Computed values

When BaV2O8Se (Pnma) is measured, the volume is 14.02 Å³/atom (296 K, diffraction). We ran PBE0 on orthorhombic BaV$_{2}$O$_{8}$Se (space group Pnma) and found that its volume is 14 Å³/atom.
When Pd3Pb (Pm-3m) is measured, the volume is 16.16 Å³/atom (diffraction). We ran revPBE on Pd3Pb (space group Pm-3m) and found that its volume is 18 Å³/atom.
Measurements on Cs2AgSbCl6 (Fm-3m) find a volume of 30.32 Å³/atom (213 K, diffraction). When cubic cesium silver antimony chloride is calculated with r2SCAN+rVV10, the volume is 30 Å³/atom.
When Cu3KS2 (C2/m) is measured, the volume is 18.23 Å³/atom (diffraction). When monoclinic Cu$_{3}$KS$_{2}$ (space group C2/m) is calculated with vdW-DF3-opt2, the volume is 18 Å³/atom.